First-principles data

SevenNet-0 (machine-learned potential) run on TiTa7 (P2/m) finished: wavenumber of the lowest-lying optical phonon at the Brillouin zone centre (negative if imaginary) = 36.62 cm⁻¹
rev-vdW-DF2 run on Ge2Ga2Te5 (R3m), +1.5% biaxial strain in the (0001) plane finished: atomic volume = 27.7 Å3/atom
DFT-PBEsol run on MgGeI4, freestanding sheet, on the lattice of CdGeI4 finished: avg. NN distance rNN = 2.929 Å, height difference Δz between the highest and lowest atoms = 3.386 Å, mean distance d_avg of the 6 nearest atoms from the Mg site = 2.924 Å
DFT-PBE run on lithium metathiogermanate (Cc) finished: atomic volume = 20.8 Å3/atom
LDA+U run on layered LiTiO2, on the lattice of LiMoO2 finished: density of states within about 0.2 eV of the Fermi energy = 0.305 states/eV per atom, average band velocity magnitude at EF = 4.758 10⁵ m/s
TASK run on WMoSe4 (P-3m1), +3% biaxial strain in the (0001) plane finished: theoretical minimum direct energy gap = 1.104 eV; vs experimental value: unstrained WMoSe4 (alloy, P63/mmc): smallest direct gap = 1.56 eV (optical absorption at room temperature)
DFT-PBEsol run on Ga3AlO6 (Cm), -0.5% biaxial strain in the (010) plane finished: E_strain = 0.716 meV per atom, mean in-plane stress σ∥ (positive = tensile) = -1.925 GPa
PBE+D3(BJ) run on calcium fluoride (Pmc21) (remark: doubtful: it includes the strain energy of another functional's geometry) finished: formation energy = -3.81 eV atom⁻¹; vs experimental value: CaF2 (fluorite, Fm-3m): formation enthalpy = -1215 kJ/mol (298 K)
DFT-PBE run on KNi2P4 (Fddd) finished: magnetic moment per atom = 0.00 Bohr magnetons per atom
PET-OMat-S (machine-learned potential) run on lead metastannate (Pm-3m), on the lattice of PbTiO3 finished: bulk modulus K = 245 GPa
DFT-PBEsol run on hafnium nitride (P63/mmc), -1.2% uniaxial strain along [0001] finished: atomic volume = 11.4 Å3/atom; vs experimental value: unstrained HfN (Fm-3m): volume = 11.53 Å³/atom (diffraction)
PW91 run on Ni4GeSi3 (Pm), +1% uniaxial strain along [010] finished: atomic volume = 12.7 Å3/atom
DFT-PBE run on SnGe5N8 (F-43m), +1.6% uniaxial strain along [001], other dimensions held finished: E_strain = 2.262 meV per atom, applied uniaxial stress (σ > 0 for tension) = 4.779 GPa
SevenNet-0+D3(BJ) (machine-learned potential) run on HfPtS4 (P2/m) finished: bulk modulus K = 54 GPa
RPBE run on Sr2HfMnO6 (P4/mmm), +2.4% biaxial strain in the (001) plane (remark: not the ground state) finished: magnetic moment per atom = 0.30 Bohr magnetons per atom
DFT-PBEsol run on InAlO3 (Cm) finished: atomic volume = 11.1 Å3/atom
PET-OMAD-S (machine-learned potential) run on GaAlNAs (P3m1) finished: formation energy = -0.38 eV atom⁻¹
DFT-PBEsol run on cubic CsPbCl3 (Pm-3m) finished: formation energy = -1.55 eV atom⁻¹
PET-OMAD-S (machine-learned potential) run on W2MoSi6 (C222) finished: formation energy = -0.45 eV atom⁻¹
DFT-PBE run on Sr2Fe2OS2F2 (I4/mmm), spins alternating (101) planes finished: atomic volume = 16.3 Å3/atom; vs experimental value: Sr2Fe2OS2F2 (I4/mmm): volume = 16.32 Å³/atom (293 K, diffraction)
MACE-MPA-0 (machine-learned potential) run on magnesium metastannate (R-3), R-3 order with 38% unlike pairs finished: atomic volume = 11.7 Å3/atom
DFT-PBEsol run on RuNiGe4 (R-3m) finished: atomic volume = 15.9 Å3/atom
SevenNet-l3i5 (machine-learned potential) run on Li4CuF5 (I4/mmm) finished: wavenumber of the lowest-lying optical phonon at the Brillouin zone centre (negative if imaginary) = -118.8 cm⁻¹
DFT-r2SCAN run on K2HF (P4/mmm), +1% biaxial strain in the (110) plane finished: wavenumber of the lowest-lying optical phonon at the Brillouin zone centre (negative if imaginary) = 90.51 cm⁻¹, ⟨ε∞⟩ = 2.233, isotropically averaged refractive index n(λ → ∞) = 1.494
DFT-PBEsol run on PbSnZnS3 (I4mm) finished: atomic volume = 22.6 Å3/atom
LAK run on Cd2Zn2S3Te (Pmmm), on the lattice of Cd2Sn2S3Te finished: density of states within about 0.2 eV of the Fermi energy = 0.121 states/eV per atom
revPBE run on MoO2Se (P4/mmm), at 15 GPa (remark: doubtful) finished: density of states within about 0.2 eV of the Fermi energy = 0.163 states/eV per atom, average band velocity magnitude at EF = 4.768 10⁵ m/s
DFT-PBEsol run on CuAuZn2Ge2 (R3m), -3% uniaxial strain along [0001] finished: atomic volume = 16.9 Å3/atom
PET-MAD-S 1.6 (machine-learned potential) run on WMo3 (Pmma), +2.4% uniaxial strain along [001] finished: atomic volume = 16.0 Å3/atom
GLLB-SC run on beta-tridymite SiO2 (P63/mmc), -1.6% biaxial strain in the (10-10) plane finished: conduction-band effective mass = 0.63 m_0; vs experimental value: SiO2 (amorphous): electron mass = 0.5 m_e (film, tunnelling effective mass, thermally grown thin oxide, Fowler-Nordheim tunnelling)
DFT-PBEsol run on In4Te2SeS (I-4m2), +1.5% biaxial strain in the (001) plane finished: perpendicular strain ε⊥ along the (001) normal = -0.947 %
PBE+U run on MgSb2VO6 (R3) finished: atomic volume = 13.3 Å3/atom